PBEsol+DMFT predicts that V2MoTe6 in C2/m (-2.25% uniaxial strain along [010]) has a maximum dynamically screened moment of a d shell in the paramagnetic state of 0.295 μ_B, a max. d-shell μ_inst of 1.929 μ_B and a QP mass enhancement of 1.224. When unstrained La4Ti3O12 (R-3) is measured, the band gap is 3.9 eV (powder, diffuse reflectance). PBEsol+U gives La4Ti3O12 in #148 (biaxially strained by +1.5% in the (0001) plane) a calculated band-gap energy of 3.15 eV. DFT (LDA) predicts that CdGa2SiO6 in #164 has a hole effective mass (harmonic mean over directions) of 1.196 m₀. DFT (r2SCAN) gives ordered CdS0.25Te0.75 in #31 a volume per atom of 32.5 Å³ per atom.